Compound; Space group; Method; Result; experiment
tetragonal AlGaIn2As4; I-4, No. 82; an optimally tuned hybrid (PBE-based); "tuned short-range exact-exchange mixing parameter 26.3 %; spread of the WF selected for tuning 3.81 Å²"; -
Li2SnTeO6; Pnn2; r2SCAN+rVV10; CBM effective mass 0.46 m_e; -
cubic Ga4Ni24FeSi3; Pm-3m, No. 221; DFT (r2SCAN); mean atomic volume 10.8 Å3/atom; -
tetragonal ordered Sn0.1Ge0.9; I-4, No. 82; hybrid DFT (HSE06); theoretical band gap Eg 0.56 eV; Sn0.1Ge0.9 (alloy, Fd-3m): smallest direct gap = 0.53 eV (film, 59 nm, 82 K, photovoltage spectroscopy)